Calculated properties

Ni12AlP3 (P4/mmm), at 6 GPa by HSE -> computed E_gap 0.00 eV
Ca2HgO2I2 (C2/m) by r²SCAN -> median energy of optical excitations 6.620 eV
SrPt2As (I-42d) by r²SCAN -> computed E_gap 0.00 eV
ScCrW4 (Cm), at 3 GPa by r²SCAN -> longest center-to-vertex distance in the Sc coordination polyhedron 3.228 Å, volumetric change -1.253 %
BeO (P42/mnm) by mBEEF -> mean atomic volume 7.1 Å^3/atom [experimental value: volume 6.97 Å³/atom (diffraction)]
ZrGeSiN4 (Imma), ε_biax = +0.5% in the (001) plane by r²SCAN -> electron effective mass 0.40 m₀
CdSn2ZnO4 (Cmmm) by SevenNet-0 (machine-learned potential) (remark: without LO-TO splitting) -> highest phonon wavenumber at q = 0 (without LO–TO splitting) 500 cm^-1
Rh2O3(II)-type Fe2O3 (Pbcn), -0.75% biaxial strain in the (100) plane by GGA-PBEsol (remark: doubtful) -> mean atomic volume 8.1 Å^3/atom [experimental value: unstrained Fe2O3 (R-3c): volume 10.06 Å³/atom (diffraction)]
2H-WTe2, uniaxial ε_[11-20] = +1.5%, ε⊥ = 0 by HSE -> computed E_gap 1.24 eV [experimental value: WTe2 (1T', 6-layer polytype): band gap 0.06 eV (quantum spin Hall monolayer on bilayer graphene/6H-SiC, ARPES)]
WC-type RuB, under uniaxial strain of -1.6% in the [11-20] direction by HSE -> DOS within ~0.2 eV of EF 0.186 states/eV per atom, ⟨vF⟩ 9.607 10⁵ m/s
Fe3Pb (P4mm) by r²SCAN (remark: not the ground state) -> mass density 10.29 g/cm³, average nearest-neighbor distance 2.678 Å, unit-cell parameter a 3.848 Å, unit-cell edge length c 4.085 Å, average distance from the Fe site to its 12 nearest neighbors 2.780 Å
Co7Ge3Si (P-6m2) by SevenNet-l3i5 (machine-learned potential) -> bulk modulus B0 168 GPa
SrRhGaO6 (P312) by PET-OMat-S (machine-learned potential) -> elastic tensor component C44 34.46 GPa, Poisson's ratio (Voigt–Reuss–Hill average) 0.325, polycrystalline longitudinal sound velocity 5.161 km s⁻¹, isotropic aggregate VS 2.628 km s⁻¹, Debye characteristic temperature from elastic data 363.4 K
FeCoPI (Pmm2) by DFT-LDA -> formation energy per atom -0.19 eV atom⁻¹
KRhAu3C6N6 (P312) by GGA-PBEsol -> formation energy per atom 0.27 eV atom⁻¹
MnPd (P4/mmm), under uniaxial strain of +1.5% in the [001] direction by GGA-PBEsol -> net magnetic moment μ 0.00 μ_B/atom